Benchmark for La7Ni3 (P63mc)

Band gap. Calculations give 0.00 eV with DFT (PBE), 0.00 eV with DFT-LDA, 0.00 eV with optB88-vdW, 0.00 eV with r2SCAN meta-GGA, 0.00 eV with WC, 0.00 eV with AM05, 0.00 eV with DFT (PBEsol) and 0.00 eV with optB86b-vdW. Measurements give 0 eV (hexagonal, a metal, no gap).

Lattice constant a. Calculations give 10.11 Å with DFT (PBE) and 9.885 Å with DFT (PBEsol). In the lab it is 10.143 Å (polycrystal, 295 K, powder X-ray diffraction).

Superconducting temperature. Calculations give 5.6 K with r2SCAN meta-GGA, 5.5 K with r²SCAN, by McMillan's formula and 5.9 K with r²SCAN, by Allen and Dynes formula. Measurements give 2.3 K (by magnetisation, on a polycrystal) and 2.4 K (single crystal, resistivity and specific heat).

Lattice constant c. Calculations give 6.32 Å with DFT (PBEsol) and 6.486 Å with DFT (PBE). Measurements give 6.468 Å (polycrystal, 295 K, powder X-ray diffraction) and 6.475 Å (diffraction).

Volume. Calculations give 26.74 Å³/atom with DFT (PBEsol), 28.58 Å³/atom with MACE-MPA-0 (machine-learned potential), 28.68 Å³/atom with DFT (PBE), 28.44 Å³/atom with r2SCAN meta-GGA, 26.37 Å³/atom with PET-OMAD-S (machine-learned potential) and 28.45 Å³/atom with PET-OMat-S (machine-learned potential). Experiment gives 28.83 Å³/atom (diffraction).